{"formula": "NiClI", "case": "nanosheet", "xc": "GGA-PBE", "remark": "doubtful", "EA [eV]": 5.73}
{"formula": "orthorhombic NiGe", "case": "+3% biaxial strain in the (001) plane", "xc": "r²SCAN", "D(E) averaged from about 0.2 eV below to about 0.2 eV above E_F [states/eV per atom]": 0.260}
{"formula": "NiCO3", "sg": "R-3c", "case": "spins ferromagnetic", "xc": "r²SCAN+rVV10", "largest on-site spin moment [μB]": 1.705, "measured": "NiCO3 (R-3c): ordered moment = 1.9 μB (for Ni, at 4.5 K, by neutron diffraction, on a powder)"}
{"formula": "LiGaHf2O6", "sg": "Pmm2", "xc": "GGA-PBEsol", "crystallographic density D_x [g/cm³]": 6.647, "average nearest-neighbour interatomic distance [Å]": 1.987, "a-axis length [Å]": 3.410, "b lattice parameter [Å]": 7.912, "lattice parameter c [Å]": 4.904, "mean distance d_avg of the 8 nearest atoms from the Ga site [Å]": 2.278}
{"formula": "FeGa", "sg": "Pm3̄m", "xc": "r²SCAN", "remark": "doubtful; without LO-TO splitting", "highest phonon wavenumber at q = 0 (without LO–TO splitting) [cm^-1]": 243}
{"formula": "ordered W₀.₅Mo₀.₅S₂", "case": "nanosheet, +0.75% biaxial strain in its plane", "xc": "GGA-PBEsol", "average nearest-neighbour interatomic distance [Å]": 2.399, "thickness t measured between outermost atomic centres [Å]": 3.111, "d_min(S–first shell) [Å]": 2.396, "largest S–ligand distance in the first coordination shell [Å]": 2.404}
{"formula": "Pt3Au", "sg": "Pm-3m", "xc": "EAM (force field)", "remark": "without LO-TO splitting", "highest phonon wavenumber at q = 0 (without LO–TO splitting) [cm^-1]": 148}
{"formula": "In2Al2AsSb3", "sg": "Pmm2", "xc": "r²SCAN", "V/N [Å3/atom]": 30.4}